DFT results

compound	space group	system	measured	functional	remark	volume per atom [A^3/atom]
iron germanide Fe5Ge	#164	+0.5% biaxial strain in the (11-20) plane	-	PBEsol	-	11.2
AuInSn intermetallic	#160	-	-	SevenNet-0 (machine-learned potential)	-	25.0
WS2 (tungsten(IV) sulfide)	#187	at 4.5 GPa	WS2 (R3m) at ambient pressure: volume = 17.74 Å³/atom (diffraction)	r2SCAN+rVV10	-	18.3
CdCN2 (cadmium carbodiimide)	#166	-	volume = 13.10 Å³/atom (diffraction)	PBEsol	-	13.1
Ca2MnO4	I4/mmm	-	-	r²SCAN	not the ground state	11.6
AlSbSi	#164	-	-	r²SCAN	-	26.5
V2Mn3Al intermetallic	#65	-	-	PET-OMat-S (machine-learned potential)	-	12.3
VCr2CoRh4	I4/mmm	at 3 GPa	-	SevenNet-0 (machine-learned potential)	-	13.1
TiB	Pnma	-2.4% biaxial strain in the (010) plane	unstrained TiB (Pnma): volume = 10.67 Å³/atom (diffraction)	HSE06	-	10.0
InF3	Pm-3m	-	InF3 (R-3c): volume = 15.19 Å³/atom (diffraction)	PBEsol	-	17.8
GaMg2N4Sb	#6	-	-	PET-MAD-S 1.6 (machine-learned potential)	-	13.0
Co4Pd5PtNi2 intermetallic	#1	P1 order with 35% unlike pairs	-	PBEsol	-	12.8
Fe2AgMg3	P4/mmm	-	-	HSE06	doubtful	17.3
Mg3S5SeZn3	#1	+1.2% uniaxial strain along [100]	-	PET-OMAD-S (machine-learned potential)	-	21.4
InSb2Sn	#123	-	-	PBEsol+D3(BJ)-ATM+SOC	-	26.8
ε-Cu3Sn	#59	-1.2% uniaxial strain along [010]	unstrained Cu3Sn (Pmmn): volume = 14.05 Å³/atom (diffraction)	PBEsol	-	13.8
tantalum zirconium tungsten carbide TaZrW2C4	#10	-	-	HSE06	-	10.9
ordered GaSb0.5As0.5	#44	-	-	PBEsol	-	27.0
strontium lead antimonide Sr2PbSb2	#36	-	-	r²SCAN	-	35.8
K2MoOCl5 (potassium pentachlorooxomolybdate(V))	#107	-3% uniaxial strain along [100]	unstrained K2MoOCl5 (Pnma): volume = 25.21 Å³/atom (diffraction)	r²SCAN	-	25.3
vanadium hafnium sulfide VHfS4	#82	no spin	-	PBEsol	-	23.4
Fe6IrGa intermetallic	#166	-	-	PET-OMat-S (machine-learned potential)	-	12.4
ZrPt2Ga	P42/mmc	-	-	r²SCAN	-	16.7
GaNi6Si	P4/mmm	-	-	r²SCAN	-	10.8